Sn₄S₆TeSe (Pm) was studied in LDA (remark: doubtful: it includes the strain energy of another functional's geometry), where its E_f equals -0.4 eV atom⁻¹.
The (001) surface of GeSiO4 (P-421m) (5.6 Å film) was studied in PBE, where its valence band maximum below the vacuum level equals 8.0 eV.
A neutral N monovacancy (V_N) (site 2 of 4) in GeSi₂N₄ (Cc) (28-atom supercell, referenced to the pure elements) was studied in PBEsol, where its formation energy equals 4.2 eV.
The (110) face of tetra-auricupride (AuCu) (t_film = 4.0 Å) was studied in LDA, where its DOS near EF (about ±0.2 eV) equals 0.337 states/eV per atom.
N substituting for Se (N_Se) (next to 3 Mo) in ordered W₀.₅Mo₀.₅Se₂ (P6̄m2) (site fraction 1/16) was studied in rVV10, where its unit-cell parameter a equals 3.330 Å, its lattice constant c equals 13.15 Å, its doped-site bond distance d_avg, averaged over the 3 nearest neighbours equals 2.010 Å and its volume change per atom equals -1.363 %.
Within r2SCAN, HfZrCN (P3m1) is found to have a unit-cell parameter a of 3.205 Å and a lattice constant c of 5.529 Å.
Within SevenNet-l3i5 (machine-learned potential), ScNbC2 (R-3m) is found to have a frequency of the lowest Γ-point optical mode (negative values denote imaginary frequencies) of 165.7 cm^-1.
Within PBEsol, the 15R-ZnS(112̄0) surface (R3m) (t_film = 7.6 Å) is found to have an EA of 3.5 eV. Measurements on ZnS (phase not stated) find an electron affinity of 3.9 eV (300 K).
Within MACE-MPA-0 (machine-learned potential), the ordered MgS₀.₅Se₀.₅(112̄0) surface (R3m) (t_film = 10.3 Å) is found to have a surface energy of 0.5 J/m^2.
Within revPBE, CoPtNi₂Si₄ (P2₁/m) is found to have a DOS near EF (about ±0.4 eV) of 0.286 states/eV per atom.
the baddeleyite-type NbNO(010) surface (P2₁/c) (t_film = 10.0 Å) was studied in PBEsol, where its theoretical min. direct gap equals 0.850 eV. When NbNO (P21/c) is measured, the band gap is 2.1 eV (film).
ferroelectric LiTaO3 (R3c) was studied in HSE06@PBE, where its theoretical VBM–CBM gap equals 5.7 eV. In the lab, it shows a band gap of 4.7 eV.
the Ni₂Cu(100) surface (I4/mmm) (t_film = 4.9 Å) was studied in PBE, where its net spin moment equals 0.4 μB per atom.
Within PBEsol, PdAu (R3̄m) ((0001) biaxial strain ε = +1% (a {111} plane of the underlying cubic structure)) is found to have a DOS near EF (about ±0.4 eV) of 0.669 states/eV per atom.
F substituting for N (F_N) (site 1 of 2) in Hf₃CN₂ (C2/c) (site fraction 1/12) was studied in PBE, where its DOS near EF (about ±0.4 eV) equals 0.256 states/eV per atom.
Within PBEsol, a slab model of the (010) surface of HfO₂ (~8 Å thick, outermost Hf replaced by W) is found to have a valence band maximum below the vacuum level of 5.5 eV.